Simulation summary

Task: estimate the r²SCAN result for CaBe4CN2 (R-3m).
Answer: net magnetic moment μ 0.00 μB/atom

Task: estimate the a study of an altermagnet's splitting in HSE06 (with PBEsol's k-mesh correction) result for MnSnAs2 (Pna21).
Answer: average altermagnetic spin splitting (HSE06) 0.028 eV

Q: What does r²SCAN give for spinel cobalt orthosilicate?
A: The V/N is 9.6 Å^3/atom.
Experiment gives Co2SiO4 (Pnma) a volume of 10.62 Å³/atom (diffraction).

Task: estimate the HSEsol result for BiSbBr2 (C2/m).
Answer: calculated direct band gap 1.05 eV, crystal density 6.01 g/cm3 and energy relative to the most stable decomposition products 127 meV atom⁻¹

Q: What does r2SCAN+rVV10 give for Na2CuBe3P3 (P-6m2)?
A: The net magnetic moment μ is 0.00 μB/atom.

Task: estimate the r²SCAN result for ThFe8Ga4 (I4/mmm).
Answer: V/N 14.3 Å^3/atom

Task: estimate the r2SCAN+D4 result for SiH3Cl (monochlorosilane) (Cmc21).
Answer: V/N 16.1 Å^3/atom

Q: What does r²SCAN give for Ti4Fe3Co9 (Pm-3m)?
A: The crystal density is 7.53 g/cm3, the energy relative to the most stable decomposition products is 13 meV atom⁻¹, the cohesion energy is 4.98 eV/atom and the electronic density of states at the Fermi level N(E_F) is 0.39 per eV per atom.

Q: What does r2SCAN+rVV10 give for ilmenite-type sodium niobate (R-3)?
A: The B_0 is 92 GPa.
Experimentally, NaNbO3 (Pbcm) has a bulk modulus of 157.5 GPa (298 K).

Task: estimate the AFQMC on cohesion (with the RPA's size correction) result for CsICl2 (cesium dichloroiodide) (R-3m).
Answer: AFQMC cohesive energy 2.54 eV/atom and proportion of the cohesion energy arising from correlation effects 46 %

Task: estimate the r2SCAN+rVV10 result for BaY2S4 (Cmcm).
Answer: mass of sulfur liberated in step 1 relative to initial sample mass 7.2 %

Task: estimate the HSE06 result for Na2GeO3 (sodium germanate) (C2/m).
Answer: calculated direct band gap 5.24 eV

Q: What does HSEsol give for NaAg3Te2 (P-3m1)?
A: The calculated direct band gap is 2.20 eV, the crystal density is 5.34 g/cm3 and the energy relative to the most stable decomposition products is 121 meV atom⁻¹.

Task: estimate the GGA-PBEsol result for Li3CuMo2O8 (R-3m).
Answer: V/N 10.7 Å^3/atom

Q: What does GGA-PBE give for fluorite-type AuGa2?
A: The V/N is 20.0 Å^3/atom.
Experimentally, it has a volume of 18.57 Å³/atom (diffraction).

Q: What does r2SCAN+rVV10 give for AgCu2TaSe4 (P-42m)?
A: The V/N is 24.2 Å^3/atom.

Task: estimate the HSE06 result for RhAsSe3 (R-3).
Answer: calculated direct band gap 0.29 eV

Q: What does r²SCAN give for Na2NiVF7 (Imma)?
A: The average Na binding energy is 4.07 eV/atom, the Na-induced volumetric strain with respect to the empty framework is 11.6 %, the average potential vs. Na metal for complete Na removal is 4.07 V, the ΔE vs. competing phases (all Na extracted) is 43 meV atom⁻¹ and the E_hull after complete Na extraction is 43 meV atom⁻¹.

Q: What does r2SCAN+rVV10 with independent particles and HSE06's gap, where absorption reaches 1 per μm give for MgSiAsP (I212121) (gap: HSE06, wavelength: 589, thickness: 500)?
A: The photon energy at α = 1 × 10⁴ cm⁻¹ is 2.70 eV.

Task: estimate the GGA-PBE result for WB6 (C2221).
Answer: net magnetic moment μ 0.00 μB/atom

Task: estimate the GGA-PBE result for cubic Pb2MgTeO6.
Answer: crystal density 8.34 g/cm3, energy relative to the most stable decomposition products 26 meV atom⁻¹ and cohesion energy 4.26 eV/atom

Q: What does HSEsol give for AgMg2AlS4 (Pnma)?
A: The net magnetic moment μ is 0.00 μB/atom.

Task: estimate the r2SCAN+U result for Tl2CrCl5 (P4/mmm).
Answer: calculated direct band gap 1.78 eV

Task: estimate the r2SCAN+rVV10 result for Sc2ClF5 (P2/m).
Answer: shear modulus μ 18 GPa and E-modulus 47 GPa

Task: estimate the HSE06 result for Cs2KOsO6 (Fmm2).
Answer: net magnetic moment μ 0.10 μB/atom

Q: What does GGA-PBE give for NiSiF6 (nickel fluorosilicate) (R-3)?
A: The largest site-resolved magnetic moment is 1.70 μB, the magnetization is 0.00 T and the energy of the lowest non-ferromagnetic order relative to the ferromagnetic state is -1 meV per magnetic atom.

Q: What does r²SCAN give for WMnB (P4/mbm) (nonmagnetic calculation)?
A: The heat of formation is -0.14 eV/atom.

Task: estimate the GGA-PBE result for Al2O3 (Pbcn).
Answer: V/N 8.6 Å^3/atom
When Al2O3 (R-3c) is measured, the volume is 8.50 Å³/atom (diffraction).

Q: What does r2SCAN+rVV10 give for Mg(ClO4)2·2H2O (C2/m)?
A: The binding energy E_b between chains is 196 meV/Å.

Task: estimate the GGA-PBEsol result for Ni3Rh5Pt (Imm2).
Answer: net magnetic moment μ 0.00 μB/atom

Task: estimate the HSE06 result for KAgPdBr6 (P21).
Answer: calculated direct band gap 1.54 eV

Task: estimate the r²SCAN result for Rb2HfBi2 (Ibam).
Answer: heat of formation -0.45 eV/atom